Within r2SCAN meta-GGA, a (010)-oriented surface of sodium cuprate(III) in C2/m (film thickness 8.3 Å) is found to have a conduction band minimum below the vacuum level of 3.40 eV.
the potassium chloride(110) surface (film thickness 11.0 Å) was studied in r2SCAN meta-GGA, where its conduction band minimum below the vacuum level equals 0.93 eV. In experiments on KCl (Fm-3m), the electron affinity is 0.6 eV (published photoelectric threshold minus luminescence-excitation gap).
The (001) surface of rock-salt PbTe in Fm-3m (16.1 Å film) was studied in SCAN, where its conduction band minimum below the vacuum level equals 3.71 eV. Experimentally, PbTe (cubic, Fm-3m) has an electron affinity of 4.6 eV (298 K).
the Pb2 S1 Te1(11$\bar{2}$0) surface in R$\bar{3}$m (film thickness 8.7 Å) was studied in GGA-PBEsol, where its conduction band minimum below the vacuum level equals 3.67 eV.
The (10-10) surface of SiSn in P63mc (3.7 Å film, hydrogen-capped) was studied in HSE06@PBE, where its conduction band minimum below the vacuum level equals 3.14 eV.
Within r²SCAN+D3(BJ), a sheet of CaH2O2 in P-3m1 (4 layers) is found to have a conduction band minimum below the vacuum level of 0.65 eV.
Within r²SCAN+SOC, the (11-20) surface of ZrSiC2 in P3m1 (6.6 Å film) is found to have a conduction band minimum below the vacuum level of 3.59 eV.
Substitutional Si (SiC) in a sheet of carbon (sublattice concentration 1/32) was studied in PBE+D4 (remark: doubtful), where its conduction band minimum below the vacuum level equals 4.35 eV.
the rubidium trisulfide(100) surface in Cmc2$_1$ (film thickness 11.3 Å) was studied in PBE+D3(BJ), where its conduction band minimum below the vacuum level equals 2.62 eV.
A (110) thin film of mercury sulfide (~10 Å thick) was studied in DFT-LDA, where its conduction band minimum below the vacuum level equals 5.26 eV.
Within DFT-LDA, the α-tin(001) surface in Fd$\bar{3}$m (d$_{slab}$ = 9.8 Å, hydrogen termination) is found to have a conduction band minimum below the vacuum level of 4.24 eV.
Within r2SCAN meta-GGA, the Al2 As5 B3(100) surface in C2 (film thickness 8.2 Å) is found to have a conduction band minimum below the vacuum level of 3.90 eV.